Q: What does r²SCAN+U give for Sr7V2O10 [I4/mmm]?
A: The volume is 15.5 Å³ per atom.

Q: What does DFT (r2SCAN) give for Sr$_2$PdH$_2$O$_2$ [I4/mmm]?
A: The volume is 12.8 Å³ per atom.

Q: What does DFT (r2SCAN) give for LiU3O8 [Amm2]?
A: The volume is 14.3 Å³ per atom.

Experimentally, KAs (P212121) has a volume of 31.13 Å³/atom (293 K, diffraction).
Q: What does r²SCAN+rVV10 give for KAs (potassium arsenide) [P2$_1$2$_1$2$_1$]?
A: The volume is 30.5 Å³ per atom.

Task: estimate the DFT (r2SCAN) result for V$_3$Cr$_2$OsSi$_2$ (vanadium chromium osmium silicide) [Pmm2].
Answer: volume 12.5 Å³ per atom

Q: What does r²SCAN+rVV10 give for Cs$_3$Lu$_2$Cl$_9$ (cesium lutetium chloride) [R3m]?
A: The volume is 30.9 Å³ per atom.

Task: estimate the DFT (r2SCAN) result for PaPtGa intermetallic [F-43m].
Answer: volume 22.6 Å³ per atom

Q: What does rev-vdW-DF2 give for YTe$_3$ (yttrium telluride) [Cmcm]?
A: The volume is 29.9 Å³ per atom.

In experiments on InCl (P213), the volume is 29.56 Å³/atom (diffraction).
Task: estimate the DFT (r2SCAN) result for InCl [P4/nmm].
Answer: volume 30.2 Å³ per atom

Q: What does DFT (PBE) give for Pt2OI2 [I41/amd]?
A: The volume is 24.6 Å³ per atom.

Task: estimate the DFT (r2SCAN) result for CaCdF$_4$ (calcium cadmium fluoride) [I4$_1$/amd].
Answer: volume 13.2 Å³ per atom

Q: What does r²SCAN+rVV10 give for Bi$_2$RhS$_4$Cl [C2/m]?
A: The volume is 22.1 Å³ per atom.

Experimentally, MoN (P63mc) has a volume of 10.01 Å³/atom (diffraction).
Task: estimate the DFT (r2SCAN) result for MoN (molybdenum nitride) [R-3m].
Answer: volume 10.0 Å³ per atom

Task: estimate the DFT (r2SCAN) result for Tm6InAl [Fm-3m].
Answer: volume 26.2 Å³ per atom

Experiment gives BaFe2P2 (I4/mmm) a volume of 18.35 Å³/atom (diffraction).
Q: What does DFT (PBE) give for BaFe$_2$P$_2$ (barium iron phosphide) [I4/mmm]?
A: The volume is 17.9 Å³ per atom.

Q: What does r²SCAN+rVV10 give for RuIrF$_8$ (ruthenium iridium fluoride) [C2]?
A: The volume is 12.4 Å³ per atom.

Task: estimate the DFT (r2SCAN) result for Cs$_4$Pu$_3$O$_{12}$ (cesium plutonium oxide) [I4/mmm].
Answer: volume 18.7 Å³ per atom

Task: estimate the r²SCAN+rVV10 result for La2MgBi2I2 [R-3m].
Answer: volume 37.1 Å³ per atom

As measured, ZrO2 (P21/c) has a volume of 11.72 Å³/atom (diffraction).
Task: estimate the r²SCANh result for m-ZrO$_2$.
Answer: volume 11.7 Å³ per atom

Task: estimate the DFT (PBE) result for Cs$_2$Au$_2$Hg intermetallic [Ibam].
Answer: volume 44.3 Å³ per atom

Task: estimate the DFT (r2SCAN) result for Ag2 Tl1 Tm1 [#225].
Answer: volume 20.9 Å³ per atom

Task: estimate the r²SCAN+rVV10 result for WSe$_3$ (tungsten selenide) [Ama2].
Answer: volume 27.9 Å³ per atom

Q: What does r²SCAN+rVV10 give for Na$_3$Ni$_{11}$Co$_3$O$_{28}$ (sodium nickel cobalt oxide) [P1]?
A: The volume is 10.4 Å³ per atom.

Task: estimate the DFT (PBE) result for Y$_3$Ni$_{13}$B$_2$ (yttrium nickel boride) [P6/mmm].
Answer: volume 12.9 Å³ per atom